Computed values

r2SCAN predicts that Ca2Y4SO7 (space group R3m) (on the lattice of Ca2In4SO7) has a calculated E_gap of 3.84 eV.
HSE06 gives Si₃C (space group C2/m, No. 12) (biaxial ε_∥ = +1.5%, (001) plane) a calculated E_gap of 0.00 eV.
LDA predicts that Ga5P2As3 (space group C2) (on the lattice of In5P2As3) has a calculated E_gap of 0.00 eV. Measurements on unstrained GaAs0.6P0.4 (alloy, F-43m) find a band gap of 1.91 eV (300 K).
HSE06 predicts that B3 BeSe ([001], [110] shear strain component = +1.12%) has a calculated E_gap of 3.48 eV. Experiment gives unstrained BeSe (adamantine, F-43m) a band gap of 4.3 eV (300 K).
PBEsol gives TaWMo2As4 (space group Amm2) (on the lattice of TaWMo2P4) a calculated E_gap of 0.00 eV.
r2SCAN predicts that Ag₂PbS₃ (space group Cmc2₁, No. 36) (constrained to the Ag₂GeS₃ lattice) has a calculated E_gap of 0.00 eV.
LDA predicts that TiZrPbSe₆ (space group R3, No. 146) has a calculated E_gap of 0.00 eV.
HSE06 gives Mg2Hg2Se3Te (space group R3m) (+1% biaxial strain in the (11-20) plane) a calculated E_gap of 0.76 eV.